Simulation summary

rVV10 gives a neutral vacancy on the Se sublattice (VSe) (site 1 of 4) in Pt3SnSe8 (space group P-3m1) (36-atom host supercell) an average DOS within approximately ±0.4 eV of the Fermi level of 0.294 states/eV per atom.
HSE06 hybrid DFT predicts that a F atom occupying an O lattice site (FO) (next to 1 Rh) in Rh2CaBa3O9 (space group P-3m1) (1 in every 18 substituted) (remark: doubtful: the cell isn't fully relaxed) has an average DOS within approximately ±0.4 eV of the Fermi level of 0.035 states/eV per atom, a degree of spin polarisation around EF of -92.29 %, a net μ_spin per cell of 7 Bohr magnetons and a max. atomic spin moment ms of 1.050 Bohr magnetons.
r2SCAN meta-GGA predicts that a Be atom occupying a Sn lattice site (BeSn) in SnTi3 (space group Pm-3m) (1 in every 8 substituted) has an average DOS within approximately ±0.4 eV of the Fermi level of 1.310 states/eV per atom.
HISS predicts that a Si atom occupying a Ga lattice site (SiGa) in Ga2Au5Ge2 (space group C2/m) (1 in every 6 substituted) has an average DOS within approximately ±0.4 eV of the Fermi level of 0.303 states/eV per atom.
r2SCAN meta-GGA predicts that a neutral Cr-on-Ta antisite (site 1 of 3) in Ta2CrC3 (space group P-3m1) (48-atom cell) has an average DOS within approximately ±0.4 eV of the Fermi level of 0.308 states/eV per atom, a degree of spin polarisation around EF of 23.53 %, a net μ_spin per cell of 21.42 Bohr magnetons and a max. atomic spin moment ms of 2.397 Bohr magnetons.
r2SCAN meta-GGA predicts that a neutral Zr-on-Co antisite (ZrCo) in Cu4CoZr (space group F-43m) (24-atom host supercell) has an average DOS within approximately ±0.4 eV of the Fermi level of 0.693 states/eV per atom, a degree of spin polarisation around EF of -24.24 % and a max. atomic spin moment ms of 1.708 Bohr magnetons.
HSE06 hybrid DFT gives InAu2Mg3 (space group Pmc2_1) an average DOS within approximately ±0.4 eV of the Fermi level of 0.257 states/eV per atom.
HSE06 hybrid DFT predicts that AlAgAu2 (space group P4/mmm) has an average DOS within approximately ±0.4 eV of the Fermi level of 0.247 states/eV per atom.
v2-sregTM predicts that D03 Mn3Si has an average DOS within approximately ±0.4 eV of the Fermi level of 0.720 states/eV per atom, a degree of spin polarisation around EF of -26.38 % and a max. atomic spin moment ms of 1.468 Bohr magnetons. As measured, it has an ordered moment of 0.19 μB (single crystal, for Mn, single-crystal neutron diffraction).
rev-vdW-DF2 gives a neutral Te-on-Se antisite (TeSe) (site 2 of 3) in Hf4S3Se3Te2 (space group P1) (24-atom host supercell) an average DOS within approximately ±0.4 eV of the Fermi level of 0.198 states/eV per atom.
GGA-PBEsol gives IrCo3Ta4Ge4 (space group Pm) an average DOS within approximately ±0.4 eV of the Fermi level of 0.492 states/eV per atom and a mixing enthalpy with respect to Pnma TaCoGe and Pnma TaIrGe of 3.878 meV/atom.
HSE06 hybrid DFT predicts that InLa2MgN (space group P4/mmm) has an average DOS within approximately ±0.4 eV of the Fermi level of 0.244 states/eV per atom.
r2SCAN+rVV10 gives a Hf atom occupying a Zr lattice site (HfZr) (13-fold site) in Zr3Fe2Si4 (space group C2/m) (1 in every 9 substituted) an average DOS within approximately ±0.4 eV of the Fermi level of 0.498 states/eV per atom.
r2SCAN+D3(BJ) gives TaSe2 (space group C2/m) an average DOS within approximately ±0.4 eV of the Fermi level of 0.490 states/eV per atom.
HSE06 hybrid DFT predicts that Y substituting for Sc (next to 3 As, 2 S and 1 Sb) in Sc6SbAs3S2 (space group P-1) (1 in 18) has an average DOS within approximately ±0.4 eV of the Fermi level of 0.262 states/eV per atom.
vdW-DF3-opt1 gives a neutral Al-on-Si antisite (AlSi) (site 2 of 3) in AlCo3Si5 (space group P-1) (36-atom host supercell) an average DOS within approximately ±0.4 eV of the Fermi level of 0.486 states/eV per atom.